Calculated properties

## alpha-V2O5 (space group Pmmn)
PBE+D3(BJ) results
remark: doubtful
lattice constant c: 4.404 Å
experiment: a = 11.493, b = 3.562, c = 4.369 Å (powder X-ray diffraction, on the paper's own axes)

## HfSnSi2O8 (space group P2), +2% (010) biaxial strain
DFT (PBE) results
longest distance from Si to its first shell of neighbours: 1.939 Å
strain normal to the (010) plane: -1.908 %

## SiGe3 (space group P63mc)
DFT (PBE) results
remark: doubtful: the gap is so narrow that the bands may be crossed or inverted
theoretical smallest direct gap: 0.119 eV

## SnS, sheet, on the lattice of SnSe
HSE06@PBE results
electron affinity: 3.25 eV

## InAlO3 (space group I4/mcm)
DFT (PBEsol) results
remark: doubtful
hole mass (harmonic mean over directions): 2.313 m_e

## Nd7Fe4B9 (space group C2/m)
DFT (PBE) results
energy of formation: -0.01 eV per atom

## Ga5AlN6 (space group Cm)
HSE06@PBE results
theoretical band gap: 3.30 eV

## AgCuMn2As2 (space group Pmm2)
DFT (PBEsol) results
energy of formation: 0.05 eV per atom

## Pb3Hf2O7 (space group I4/mmm)
HSE03 results
theoretical band gap: 2.86 eV

## BaCdCr4O8 (space group Imm2)
DFT (r2SCAN) results
largest spin moment on one atom: 2.890 μB

## ordered Sn0.75Ge0.25O2 (space group P2), under uniaxial strain of +2% in the [010] direction
DFT (PBE) results
mean electron mass: 0.12 electron masses

## Mn3Sn (space group P63/mmc), spins ferromagnetic
AM05 results
net moment: 1.23 μB per atom